Crystal  Space group  System  Method  Remark  Result  experimental value
RuPb2  I4/mcm  at 3 GPa  OFR2  -  mean atomic volume 20.8 Å3/atom  -
ilmenite-type magnesium metagermanate  -  under uniaxial strain of -0.5% in the [0001] direction  hybrid DFT (HSE06)  -  calculated bandgap 5.94 eV  unstrained MgGeO3 (Pbca): optical gap 5.68 eV (polycrystal, 295 K, diffuse reflectance)
Mo3Nb2Ti  P4/mmm  -  DFT (PBEsol)  -  lowest optical phonon frequency at Γ (imaginary shown as negative) 64.47 cm^-1; e-ph resistivity at 300 K (I ∥ ab) 11.12 μΩ·cm; phonon contribution to the c-axis resistivity at 300 K 13.19 μΩ·cm; λep 0.629; average distance an electron travels between collisions at 300 K 5.791 nm  -
Co2PtNi2  C2/m  -  optB88-vdW  -  calculated bandgap 0.00 eV  -
ordered Mg0.75Zn0.25S  I-42m  -  hybrid DFT (HSE06)  doubtful: it includes the strain energy of another functional's geometry  formation energy -1.39 eV per atom  -
ordered Mg0.2Zn0.8Se0.2Te0.8  Imm2  under uniaxial strain of -1.2% in the [001] direction  DFT (PBEsol)  -  mean atomic volume 27.7 Å3/atom  -
TiBC  P63/mmc  -  PET-OMat-S (machine-learned potential)  -  compression modulus 236 GPa  -
CuPdLaY  F-43m  -  MS1  -  formation energy -0.50 eV per atom  -